First-principles data

GaGd₄S₉Sb [Aea2] by optB88-vdW (remark: in its own antiferromagnetic order) → magnetization M 0.00 μB/atom
Pb₃Y₅ [P6₃/mcm] by revPBE → magnetization M 0.00 μB/atom
Th3P4-type Nd₃Te₄ by BEEF-vdW (remark: 4f moments left out) → magnetization M 0.00 μB/atom
CeSn3 [Pm-3m] by r2SCANh (remark: in its own antiferromagnetic order) → magnetization M 0.00 μB/atom
ZnCr2Se4 [Fd-3m] by r2SCAN+rVV10 → magnetization M 0.86 μB/atom; vs lab value: saturation moment per atom = 0.8571 μB (spinel, 2 K, magnetisation)
lawrencite (FeCl2) [R-3m] by vdW-DF2 (remark: in its own antiferromagnetic order) → magnetization M 0.00 μB/atom; vs lab value: saturation moment per atom = 1.467 μB (single crystal, in a saturating field, 4.2 K, saturation magnetisation above the metamagnetic transition)
hcp CrH by PBE0 (remark: in its own antiferromagnetic order) → magnetization M 0.00 μB/atom
chalcanthite (CuSO₄·5H₂O) by DFT (PBEsol) → magnetization M 0.05 μB/atom